tetragonal In1 N5 Sc4 (I4/mmm, No. 139) was studied in PET-MAD-S 1.6+D3(BJ) (machine-learned potential), where its volume equals 11.4 Å³/atom.
Within PW91, orthorhombic Mo1 O9 W2 (Cmmm, No. 65) is found to have a calculated smallest direct gap of 0.957 eV.
cubic Mn1 O6 Sr2 Ti1 (Fm-3m, No. 225) was studied in GGA-PBE, where its largest spin moment on one atom equals 2.558 μB.
Within GGA-PBE, orthorhombic Ge1 Si1 (Pmma, No. 51) (+1% biaxial strain in (001), no Poisson relaxation) is found to have an energy relative to the unstrained cell of 2.188 meV/atom and a mean in-plane stress, positive in tension of 1.687 GPa.
trigonal S4 Se4 V1 W3 (P3m1, No. 156) (lattice fixed to that of TaW3S4Se4) was studied in PBE+D3(BJ), where its density of states within about 0.4 eV of the Fermi level equals 0.156 states/eV per atom, its spin polarisation near the Fermi level equals -23.74 % and its largest spin moment on one atom equals 0.768 μB.
Within r²SCAN+rVV10, monoclinic Mo1 S4 Sn1 (P2/m, No. 10) is found to have a density of 4.540 g/cm³, a mean distance to the nearest neighbour of 2.443 Å, a lattice constant a of 5.631 Å, a lattice constant b of 3.458 Å, a lattice constant c of 6.445 Å and a β of the conventional cell of 91.69 °.
Sr2SnNbO6 (P4/mmm) was studied in r²SCAN, where its formation energy equals -2.74 eV/atom.
Within DFT-LDA, rhombohedral Ga1 Sb1 Se1 Te2 (R3m, No. 160) (remark: without LO-TO splitting) is found to have a highest zone-center phonon frequency of 188 cm-1.
ZB indium arsenide was studied in GGA-PBE, where its volume equals 29.9 Å³/atom. When InAs (F-43m) is measured, the volume is 27.79 Å³/atom (diffraction).
Within PET-OMat-S+D3(BJ) (machine-learned potential), trigonal S1 Se2 Zn3 (P3m1, No. 156) (ε_[1-100] = -0.5%, uniaxial) is found to have an energy relative to the unstrained cell of 0.122 meV/atom and a uniaxial stress, positive in tension of -0.383 GPa.
Within WC, orthorhombic Mg3 O4 Zn1 (Cmmm, No. 65) (uniaxial [010] strain of -2.4%, laterally clamped) is found to have a mean electron effective mass of 0.30 m_e.
Within GGA-PBE, TiAl3-type Pd3In (I4/mmm, No. 139) (input structure: variant 2 in space group I4/mmm) is found to have a density of states within about 0.2 eV of the Fermi level of 0.409 states/eV per atom and a mean Fermi velocity of 6.443 10⁵ m/s.
Within HSE06@PBE, trigonal Ga1 In1 N2 (P3m1, No. 156) (biaxially strained by -2.4% in the (0001) plane) is found to have a calculated band gap of 1.19 eV. In experiments on In0.5Ga0.5N (alloy, wurtzite, P63mc), the band gap is 1.75 eV (film, 295 K, optical absorption).
InGa4 (P4/nbm) was studied in r²SCAN+rVV10, where its density of states within about 0.2 eV of the Fermi level equals 0.359 states/eV per atom.
Within MACE-MPA-0 (machine-learned potential), monoclinic Co1 Ge1 Ni3 Si3 (Pm, No. 6) (biaxially strained by +2.4% in the (001) plane) is found to have a volume of 12.6 Å³/atom.
Within PBE+D3(BJ), trigonal Se1 Te1 (P3_221, No. 154) (biaxially strained by -0.8% in the (0001) plane) is found to have a volume of 27.6 Å³/atom.
Within GGA-PBEsol, monoclinic La1 O9 Ta3 (C2/m, No. 12) (ε_[001] = -1.6%, uniaxial) (remark: doubtful) is found to have a hole mass (harmonic mean over directions) of 1.605 m_e.
Within r²SCAN, monoclinic HZO (P2_1/c, No. 14) is found to have a density of 7.308 g/cm³, a mean distance to the nearest neighbour of 2.083 Å, a lattice constant a of 5.823 Å, a lattice constant b of 4.843 Å, a lattice constant c of 5.821 Å and a β of the conventional cell of 112.5 °.
cubic Ca1 La1 Na3 Se4 (P-43m, No. 215) was studied in SevenNet-l3i5 (machine-learned potential), where its bulk modulus equals 37 GPa.
Within PET-OMat-S (machine-learned potential), trigonal As2 Ga2 In1 P1 (P3m1, No. 156) (remark: without LO-TO splitting) is found to have a highest zone-center phonon frequency of 313 cm-1.
Within AIREBO (force field), diamond (carbon) (biaxially strained by +1.5% in the (111) plane) is found to have a volume of 5.8 Å³/atom. Experimentally, unstrained C (Fd-3m) has a volume of 5.67 Å³/atom (313 K, diffraction).
orthorhombic zinc silicon nitride (Pna2_1, No. 33) (ε_[001] = -1%, uniaxial) was studied in GGA-PBEsol, where its longest distance from Zn to its first shell of neighbours equals 2.041 Å and its mean transverse strain equals 0.215 %.
γ-GeTe (Pnma) was studied in r²SCAN+rVV10, where its calculated band gap equals 0.27 eV. In experiments on GeTe (R3m), the optical gap is 0.5 eV.
Al (Fm-3m) (at 3 GPa) was studied in r²SCAN, where its volume equals 15.4 Å³/atom. When Al (Fm-3m) at ambient pressure is measured, the volume is 16.41 Å³/atom (diffraction).